DFT results

Within HSE, HfZrCSb (P63mc) (remark: without LO-TO splitting) is found to have a highest optical phonon frequency at Γ of 568 1/cm.
Within SevenNet-0+D3(BJ) (machine-learned potential), tetragonal Ag4Au2TaNbS8 (P-4m2, tetragonal) (biaxial ε∥ = -1%, (001) plane) is found to have an average volume per atom of 25.6 A^3/atom.
Within LAK, MoTaSnSe6 (P3m1) (remark: doubtful: it includes the strain energy of another functional's geometry) is found to have a formation energy per atom of -0.43 eV/atom.
cubic Cr2Rh (Fd-3m, cubic) was studied in HISS, where its calculated bandgap equals 0.00 eV.
Within evGW@r2SCAN, ZrSSe (Pnma) is found to have a calculated minimum vertical band gap of 1.587 eV.
Within SOGGA, hexagonal TiZr2 (P6/mmm, hexagonal) is found to have a frequency of the lowest Γ-point optical mode (negative values denote imaginary frequencies) of 83.14 1/cm.
Experiment gives AuBr (I41/amd) a volume of 27.85 Å³/atom (diffraction). Within PET-OMAD-S (machine-learned potential), tetragonal AuBr (I4_1/amd, tetragonal) is found to have an average volume per atom of 27.7 A^3/atom.
cubic AgCr4NiTe8 (F-43m, cubic) was studied in HSE (remark: doubtful), where its maximum local spin moment equals 3.259 μ_B.
half-Heusler HfIrSb was studied in GGA-PBEsol, where its average volume per atom equals 20.5 A^3/atom.
Within PET-MAD-S 1.6 (machine-learned potential), Ba2F5 (Ibam) is found to have a bulk modulus B0 of 56 GPa.
Within HSE, orthorhombic LiBaSrCuO4 (Pmmm, orthorhombic) (remark: doubtful: two programs disagree under PBEsol) is found to have a calculated bandgap of 1.93 eV.
Within GGA-PBEsol, orthorhombic RuIr5 (Cmmm, orthorhombic) (biaxial ε∥ = +2%, (001) plane) is found to have a DOS within ~0.2 eV of EF of 0.899 states/eV per atom, a strain energy Es of 22.49 meV atom⁻¹ and a mean in-plane stress σ∥ (positive = tensile) of 12.46 GPa.